{"formula": "ZnCd3S4", "sg": "Cm, #8", "case": "uniaxial [100] strain of +1.2%", "xc": "GGA-PBEsol", "V/N [Å³ per atom]": 23.2}
{"formula": "Sn2GeSi", "sg": "Pmm2, #25", "case": "under biaxial strain of -1.5% in the (001) plane", "xc": "PET-OMat-S (machine-learned potential)", "V/N [Å³ per atom]": 28.4}
{"formula": "Ga3P2As", "sg": "P3m1, #156", "case": "under biaxial strain of +0.8% in the (0001) plane", "xc": "GGA-PBEsol", "V/N [Å³ per atom]": 21.2}
{"formula": "ZnGeN2 (zinc germanium dinitride)", "sg": "R-3m, #166", "case": "under biaxial strain of +1.5% in the (10-10) plane", "xc": "GGA-PBEsol", "V/N [Å³ per atom]": 9.7, "expt.": "unstrained ZnGeN2 (Pna21): volume = 11.40 Å³/atom (diffraction)"}